First-principles data

When MgThSe3 [Pnma] is calculated with HSE06, the computed bandgap is 2.41 eV. We ran HSE06 on Rb3AuSn2O3 [P-3m1] and found that its computed bandgap is 1.63 eV. When LiBiHf2S6 [C2/m] is calculated with HSE06, the computed bandgap is 2.66 eV. We ran HSEsol on Rb2GeTe2S [C2/m] and found that its computed bandgap is 2.23 eV. We ran HSE06 on KLi2LaF6 [Fm-3m] and found that its computed bandgap is 8.27 eV. We ran HSE06 on Ag2PbSiSe4 [I222] and found that its computed bandgap is 0.83 eV. We ran r2SCAN on Ba2CaF6 [Immm] and found that its computed bandgap is 7.29 eV. When Rb2Hg2Te3 [I4/mmm] (no spin) is calculated with HSEsol, the computed bandgap is 0.00 eV. We ran r2SCAN+rVV10 on ZrTe5 [Cmcm] and found that its computed bandgap is 0.00 eV. Experiment gives ZrTe5 (Cmcm) a band gap of 0.01 eV (orthorhombic Cmcm, single crystal, 2 K, magneto-optical transmission). When Ba2ZrN2 [P-3m1] is calculated with vdW-DF-cx, the computed bandgap is 0.00 eV. We ran r2SCAN on Mg3PdP2 [I-42d] and found that its computed bandgap is 0.94 eV. When K3AcBr6 [R3] is calculated with r2SCAN0, the computed bandgap is 6.85 eV.